Calculated properties

At the PET-OMAD-S (machine-learned potential) level, WMoO6 [Cmm2] shows an atomic volume of 14.0 Å³ per atom. At the PET-OMat-S (machine-learned potential) level, ferroelectric LiTaO$_{3}$ [R3c] shows an atomic volume of 10.8 Å³ per atom. In the lab, LiTaO3 (R3c) shows a volume of 10.57 Å³/atom (293 K, diffraction). According to PET-OMAD-S (machine-learned potential), Ir3AgCu4Al8 [Cm] has an atomic volume of 14.7 Å³ per atom. At the MEAM (force field) level, Mn$_{2}$FeNi [P4/mmm] shows an atomic volume of 11.9 Å³ per atom. According to r²SCAN, SbGaP$_{2}$ [P$\bar{4}$m2] has an atomic volume of 24.8 Å³ per atom. At the PET-OMAD-S (machine-learned potential) level, Ti$_{2}$GaAl [Pmmm] (-2% isotropic strain within the (001) plane) shows an atomic volume of 15.1 Å³ per atom. According to PBEsol, Mn2CoNi [P4/mmm] has an atomic volume of 11.5 Å³ per atom. According to GFN1-xTB (tight binding), TiSi5C6 [P31m] has an atomic volume of 11.4 Å³ per atom.